Calculated properties

Compound, Space group, System, Theory, Remark, Result, observed
ordered GaP0.5As0.5, P-4m2, on the lattice of In2PAs, GGA-PBEsol, -, lowest optical phonon at the zone centre (negative if imaginary) 88.67 cm⁻¹, -
Zr5C2N3, R-3m, -3% biaxial strain in the (0001) plane, r²SCAN, -, volume 12.0 Å³/atom, -
PbGeCO6, P2, at 7.5 GPa, GGA-PBE, -, lattice constant a 4.562 Å; lattice constant b 5.588 Å; lattice constant c 5.004 Å; density 5.590 g/cm³; mean distance to the nearest neighbour 1.580 Å; shortest distance from C to its first shell of neighbours 1.382 Å, -
Cu4AlVO8, P2/m, -, SevenNet-l3i5 (machine-learned potential), -, lowest optical phonon at the zone centre (negative if imaginary) -175.2 cm⁻¹, -
PbSnGeTe4, -, "2D slab, +1.6% biaxial strain in its plane", GGA-PBE, doubtful, work function 5.14 eV, -
ordered GeS1.5Se0.5, P3m1, -, PBE+D3(BJ), -, density 4.439 g/cm³; mean distance to the nearest neighbour 2.446 Å; lattice constant a 3.450 Å; lattice constant c 11.62 Å; mean distance from the Ge site to its 6 nearest neighbours 2.457 Å, -
Ta3VO10, Pm, -, LDA, -, density 6.876 g/cm³; mean distance to the nearest neighbour 1.849 Å; lattice constant a 3.845 Å; lattice constant b 3.753 Å; lattice constant c 12.62 Å; β of the conventional cell 90.30 °, -
ZrN, P63/mmc, -, PET-OMat-S (machine-learned potential), -, bulk modulus 230 GPa, ZrN (Fm-3m): bulk modulus = 248 GPa
Y6ScGaN8, C2/m, -0.5% uniaxial strain along [001], PET-OMat-S+D3(BJ) (machine-learned potential), -, volume 13.4 Å³/atom, -
Sr2PbSnO6, Fm-3m, -, GGA-PBE, -, computed band gap 0.00 eV, -
Si3C2Ge, P3m1, -, GGA-PBE, -, lattice constant a 3.210 Å; lattice constant c 8.827 Å; density 3.813 g/cm³; mean distance to the nearest neighbour 1.985 Å, -
CeNi4Cd, F-43m, +0.75% uniaxial strain along [001], PET-OMat-S (machine-learned potential), -, volume 14.7 Å³/atom, unstrained CeNi4Cd (F-43m): volume = 14.72 Å³/atom (diffraction)
Cs3Ag2Cl5, P4/mmm, -, GGA-PBE, -, electron effective mass 0.48 m_e, -
Cs2NiO2, I4/mmm, -, LAK, doubtful: it includes the strain energy of another functional's geometry, formation energy -1.43 eV/atom, -
ZrWS2, Pmm2, -2% uniaxial strain along [010], GGA-PBE, doubtful, energy relative to the unstrained cell 5.119 meV/atom, -
GaTe, -, "sheet, +3% uniaxial strain in its plane, at right angles to a shortest lattice vector, other dimensions held", PET-MAD-S 1.6+D3(BJ) (machine-learned potential), -, lowest optical phonon at the zone centre (negative if imaginary) 44.65 cm⁻¹, -
ordered Hf0.5Ti0.5O2, I-4m2, +3% uniaxial strain along [001], RPBE, -, volume 13.5 Å³/atom, -
Bi2O2Te, I4/mmm, -, LDA, -, density of states within about 0.2 eV of the Fermi level 0.059 states/eV per atom, -
rock-salt NbN, -, -, PW91, -, mean Fermi velocity 8.778 10⁵ m/s, -
spinel ZnCr2O4, -, -, GGA-PBEsol, not the ground state, lattice constant a 8.301 Å; density 5.419 g/cm³; mean distance to the nearest neighbour 1.972 Å; shortest distance from Zn to its first shell of neighbours 1.969 Å; longest distance from Zn to its first shell of neighbours 1.969 Å, "a = 8.317 Å (cubic spinel, powder, 300 K, X-ray diffraction), density = 5.29 g/cm³ (298 K)"
PdAg3, I4/mmm, +1.5% uniaxial strain along [001], EAM (force field), -, volume 16.4 Å³/atom, -
ordered Al2Se1.5Te1.5, P2/m, +1.5% biaxial strain in the (001) plane, r2SCAN+rVV10, -, density of states within about 0.2 eV of the Fermi level 0.112 states/eV per atom, -
La2GeBr2, -, "2D slab, +1.6% biaxial strain in its plane", LDA, -, "energy relative to the unstrained cell 3.640 meV/atom; mean in-plane stress, positive in tension 1.169 N/m", -
Ba3B2As4, P212121, at 6 GPa, r²SCAN, -, volume 27.2 Å³/atom, -
ordered HgS0.5Te0.5, P-4m2, +0.5% biaxial strain in the (001) plane, GGA-PBEsol, -, volume 29.8 Å³/atom, -
RhCo, R-3m, -, GGA-PBE, -, volume 12.7 Å³/atom, -
beta-Si3N4, P63/m, -, PBE0@PBE, -, computed smallest direct gap 6.669 eV, "Si3N4 (γ, spinel, Fd-3m): band gap = 5.05 eV"
w-BN, P63mc, -1.5% biaxial strain in the (0001) plane, GGA-PBEsol, -, lowest optical phonon at the zone centre (negative if imaginary) 472.2 cm⁻¹; mean electronic relative permittivity 4.561, unstrained BN (F-43m): electronic permittivity = 4.5
MoVSe4, P-6m2, -, rev-vdW-DF2, -, largest spin moment on one atom 0.763 μB, -
IrNiCuAl, P4mm, -, MACE-MPA-0 (machine-learned potential), doubtful: it relaxed to a cell whose proportions differ from the given one's by over 8%, volume 12.5 Å³/atom, -
TiCoPtAl, Pmmm, -, GGA-PBE, -, density of states within about 0.2 eV of the Fermi level 0.729 states/eV per atom; mean Fermi velocity 3.108 10⁵ m/s; spin polarisation near the Fermi level 26.83 %; largest spin moment on one atom 0.911 μB, -
SnO2, Fd-3m, -, GW (G₀W₀@PBE), -, computed smallest direct gap 4.490 eV, "SnO2 (rutile, P42/mnm): band gap = 3.6 eV (direct, low temperature)"